## TiSn2PtS8 (P2/m, monoclinic), -2.25% uniaxial strain along [100]
PBE+D3(BJ) results
lattice parameter a: 6.125 angstrom
lattice parameter b: 3.591 angstrom
unit-cell parameter c: 10.95 angstrom
crystal density: 5.082 g/cc
⟨d_NN⟩: 2.444 angstrom
distance from platinum to the closest atom in its first coordination shell: 2.392 angstrom

## ZrTiN2 (P4/mmm), -1% biaxial strain in the (110) plane
PBEsol results
cell volume per atom: 10.5 Å3/atom

## Sr2Pd2In (C2/c, monoclinic)
r²SCAN results
D(E) averaged from about 0.2 eV below to about 0.2 eV above E_F: 0.373 states/eV per atom

## CsLuTi2O6 (Amm2, orthorhombic)
HSE06 results
calculated bandgap energy: 4.30 eV

## ordered Hg0.5Zn0.5S (P6_3mc, hexagonal)
PET-OMAD-S (machine-learned potential) results
remark: without LO-TO splitting
highest phonon wavenumber at q = 0 (without LO–TO splitting): 327 1/cm

## Ga5AlP6 (Cm, monoclinic), -1% uniaxial strain along [010]
HSE06@PBE results
calculated lowest direct bandgap: 2.456 eV

## TaVSe5 (I4mm, tetragonal), at 2 GPa
PET-OMat-S (machine-learned potential) results
cell volume per atom: 36.0 Å3/atom

## Ta8CN7 (Pm, monoclinic), -1.5% uniaxial strain along [100]
r²SCAN results
distance from N to its farthest first-shell neighbor: 2.152 angstrom
average strain perpendicular to the loading direction: 0.525 %

## VSe2, sheet
PBE results
workfunction: 5.00 eV

## TiTa8AlC6 (P-6m2, hexagonal), -3% uniaxial strain along [11-20]
PW91 results
remark: doubtful: the cells may differ in a second way, such as a distortion that only some of them made, so their differences needn't come from the stated change
net magnetization: 0.04 Bohr magnetons per atom

## Pb3CdSeTe3 (Pmmm, orthorhombic), -3.6% uniaxial strain along [010]
PBEsol results
lowest zone-center optical phonon frequency (negative if imaginary): 18.15 1/cm

## 4H-germanium carbide
PBEsol results
reciprocal of the direction-averaged inverse hole effective mass: 0.458 mₑ

## HfZrTi2O8 (P422, tetragonal), -1.5% uniaxial strain along [110]
HSE06 results
calculated bandgap energy: 4.59 eV

## MgCd2S3 (Imm2, orthorhombic), on the lattice of MgCd2Se3
PBEsol+D3(BJ) results
electron effective mass m*: 0.15 mₑ

## FeCo2NiB2 (Cm, monoclinic), +1% biaxial strain in the (001) plane
PET-OMat-S (machine-learned potential) results
cell volume per atom: 8.9 Å3/atom

## ordered Hf0.5Zr0.5S2 (P-3m1, trigonal), -1.5% uniaxial strain along [1-100]
PBE+D3(BJ) results
electron effective mass m*: 0.56 mₑ

## Ga2AlN3 (I-4m2, tetragonal)
PBEsol results
calculated bandgap energy: 2.38 eV
observed: Ga2AlN3 (alloy, P63mc): band gap 4.09 eV (film, photoluminescence peak)

## cesium strontium chloride (Cmcm, orthorhombic), +1.5% biaxial strain in the (100) plane
PBEsol+D3(BJ) results
remark: doubtful: it relaxed to a cell whose proportions differ from the given one's by over 8%
cell volume per atom: 30.6 Å3/atom

## AuScO2 (P4/mmm, tetragonal)
rVV10 results
cell volume per atom: 14.8 Å3/atom

## SnGeSi4N8 (Pm, monoclinic)
PBE results
distance from germanium to the closest atom in its first coordination shell: 1.853 angstrom
distance from Ge to its farthest first-shell neighbor: 1.860 angstrom

## Li2MnN2 (P-3m1, trigonal), +0.75% uniaxial strain along [1-100]
LAK results
cell volume per atom: 8.5 Å3/atom

## Pb3C2Ge (P63mc)
PET-OMat-S (machine-learned potential) results
remark: without LO-TO splitting
highest phonon wavenumber at q = 0 (without LO–TO splitting): 450 1/cm

## zinc metasilicate (Ibam, orthorhombic), -0.5% uniaxial strain along [010]
HSE06@PBE results
calculated bandgap energy: 5.41 eV

## Zn2HfSnO6 (R3, rhombohedral), +1% uniaxial strain along [11-20], other dimensions held
LDA results
calculated lowest direct bandgap: 2.583 eV

## BaSr2Ti3O9 (P-3m1, trigonal)
rigid-ion Morse (force field) results
VRH shear modulus G: 92.46 GPa
VRH Young's modulus: 234.1 GPa
elastic stiffness constant C11: 313.5 GPa
elastic stiffness constant C12: 104.8 GPa
elastic stiffness constant C13: 81.66 GPa
elastic stiffness constant C33: 334.9 GPa

## GaAl2N3 (P3m1), +1% biaxial strain in the (0001) plane
PET-MAD-S 1.6 (machine-learned potential) results
strain energy E_s: 2.872 meV per atom
average in-plane normal stress (+ tensile, − compressive): 4.216 GPa

## rock-salt TiN (Fm-3m), -0.75% biaxial strain in the (001) plane
r²SCAN+rVV10 results
cell volume per atom: 9.3 Å3/atom
observed: unstrained TiN (Fm-3m): volume 9.51 Å³/atom (diffraction)

## FeNbSe4 (Cm, monoclinic), +1% biaxial strain in the (100) plane, other dimensions held
PBE+D3(BJ) results
calculated bandgap energy: 0.00 eV

## CoTi (Pm-3m, cubic), on the lattice of CoAl
r²SCAN results
calculated bandgap energy: 0.00 eV

## Ga3As2Bi (I-4m2), on the lattice of Ga3As2Sb
PBE results
elastic stiffness constant C44: 35.75 GPa
ν_VRH: 0.286
longitudinal sound speed in the polycrystalline material: 4.012 km s⁻¹
shear sound speed (polycrystalline): 2.197 km s⁻¹
θ_D from the mean sound velocity: 247.0 K

## HgZn5Se6 (Pm, monoclinic)
r²SCAN results
electron effective mass m*: 0.10 mₑ

## tantalum dioxide (Pa-3, cubic)
r²SCAN results
cell volume per atom: 10.7 Å3/atom
observed: TaO2 (I41/a): volume 11.31 Å³/atom (diffraction)